Calculated properties

Formula & Symmetry & measured & Theory & Remark & Result \\
\hline
C24H38Cu4I6N4O4 & P-1, no. 2 & - & HSE06 & - & calculated direct gap Eg^dir 2.70 eV; calculated energy gap including spin-orbit interaction 2.60 eV; calculated Eg^dir (with SOC) 2.60 eV \\
Sr3Ca2Si2N6 & C2/c & - & r2SCAN & - & calculated direct gap Eg^dir 2.37 eV \\
GdZrF7 & P21, no. 4 & - & HSE06 & - & calculated direct gap Eg^dir 8.46 eV \\
BaCeMnN4 & P21/m, no. 11 & - & HSE06 & - & calculated direct gap Eg^dir 0.77 eV \\
Fr2VAs2 & Ibam & - & r²SCAN+rVV10 & - & calculated direct gap Eg^dir 0.16 eV; calculated energy gap including spin-orbit interaction 0.19 eV \\
LaBiO3 & P21/m, no. 11 & - & HSE06 & - & calculated direct gap Eg^dir 4.21 eV; calculated energy gap including spin-orbit interaction 3.80 eV; calculated Eg^dir (with SOC) 3.99 eV \\
C15H18INO & P-1 & - & HSE06 & - & calculated direct gap Eg^dir 4.04 eV; calculated energy gap including spin-orbit interaction 4.02 eV; calculated Eg^dir (with SOC) 4.05 eV \\
PbBiO(PO4) & P-1 & - & GW (G0W0 from r²SCAN) & - & calculated direct gap Eg^dir 5.60 eV; quasiparticle renormalization factor Z at the VBM 0.78; Z_CBM 0.84; calculated energy gap including spin-orbit interaction 5.09 eV; calculated Eg^dir (with SOC) 5.23 eV \\
AuSbO4 & Cc, no. 9 & - & HSE06 & - & calculated direct gap Eg^dir 1.96 eV; calculated energy gap including spin-orbit interaction 1.72 eV; calculated Eg^dir (with SOC) 1.90 eV \\
Bi2ZnVO6 & Cm & - & r²SCAN+U & - & calculated direct gap Eg^dir 1.62 eV; calculated energy gap including spin-orbit interaction 1.17 eV \\
Na2PH & Cmcm, no. 63 & - & HSE06 & - & calculated direct gap Eg^dir 2.20 eV; calculated energy gap including spin-orbit interaction 2.19 eV \\
LiCrSnS4 & Imma, no. 74 & - & r2SCAN & - & calculated direct gap Eg^dir 1.32 eV; calculated energy gap including spin-orbit interaction 1.32 eV \\
Rb3NdY2S6 & C2/m, no. 12 & - & HSE06 & 4f levels left out & calculated direct gap Eg^dir 3.55 eV \\
Cs3CePm3S8 & R-3m & - & r²SCAN+rVV10 & 4f levels left out & calculated direct gap Eg^dir 1.41 eV \\
NaAmSe2 & R-3m, no. 166 & - & HSE06 & - & calculated direct gap Eg^dir 1.68 eV \\
Ce2OS2 & Pnma, no. 62 & - & HSE06 & - & calculated direct gap Eg^dir 2.43 eV \\
Fe3Ge2O8 & P21/c, no. 14 & - & HSE06 & - & calculated direct gap Eg^dir 1.91 eV \\
NaCd2InO4 & I-42m, no. 121 & - & HSE06 & - & calculated direct gap Eg^dir 1.98 eV; calculated energy gap including spin-orbit interaction 1.97 eV \\
YVO2(SeO3)2 & Aem2, no. 39 & band gap 2.7 eV (powder, UV-vis diffuse reflectance) & HSE06 & - & calculated direct gap Eg^dir 2.59 eV; calculated energy gap including spin-orbit interaction 2.57 eV \\
RbAgCeBr6 & P-31c, no. 163 & - & HSE06 & - & calculated direct gap Eg^dir 1.86 eV; calculated energy gap including spin-orbit interaction 1.76 eV \\
LaAuTe2 & Pm, no. 6 & - & HSE06 & - & calculated direct gap Eg^dir 0.87 eV; calculated energy gap including spin-orbit interaction 0.46 eV; calculated Eg^dir (with SOC) 0.71 eV \\
NbTeO5 & P1, no. 1 & - & HSE06 & - & calculated direct gap Eg^dir 3.35 eV; calculated energy gap including spin-orbit interaction 3.30 eV; calculated Eg^dir (with SOC) 3.30 eV \\
CsRbIn2I6 & R3, no. 146 & - & r²SCAN+rVV10 & - & calculated direct gap Eg^dir 0.85 eV; calculated energy gap including spin-orbit interaction 0.28 eV \\
perovskite calcium titanium trioxide & Pnma, no. 62 & smallest direct gap 3.5 eV (orthorhombic perovskite, Gamma-Gamma, approximate), band gap 3.49 eV (perovskite, commercial sample) & HSE06 & - & calculated direct gap Eg^dir 3.92 eV; calculated energy gap including spin-orbit interaction 3.90 eV \\
Zn2GeF6 & P-31m, no. 162 & - & r2SCAN & - & calculated direct gap Eg^dir 4.36 eV \\
6H-perovskite Ba3YRu2O9 & - & - & HSE06 & - & calculated direct gap Eg^dir 1.72 eV \\
GaAl(BO3)2 & R-3, no. 148 & - & HSE06 & - & calculated direct gap Eg^dir 7.06 eV; calculated energy gap including spin-orbit interaction 7.05 eV \\
CsKGa2Cl8 & R-3, no. 148 & - & HSE06 & - & calculated direct gap Eg^dir 6.23 eV; calculated energy gap including spin-orbit interaction 6.19 eV \\
Mg2ZrS4 & Cmcm, no. 63 & - & HSE06 & - & calculated direct gap Eg^dir 1.36 eV; calculated energy gap including spin-orbit interaction 1.08 eV \\
Y2ScIn3Se6 & C2/m, no. 12 & - & HSE06 & - & calculated direct gap Eg^dir 1.43 eV; calculated energy gap including spin-orbit interaction 0.95 eV \\
Cs6K3AlSb4 & P63/mmc & - & r²SCAN+rVV10 & - & calculated direct gap Eg^dir 1.12 eV; calculated energy gap including spin-orbit interaction 1.08 eV \\
Mn6TiO12 & P-1, no. 2 & - & HSE06 & - & calculated direct gap Eg^dir 2.00 eV \\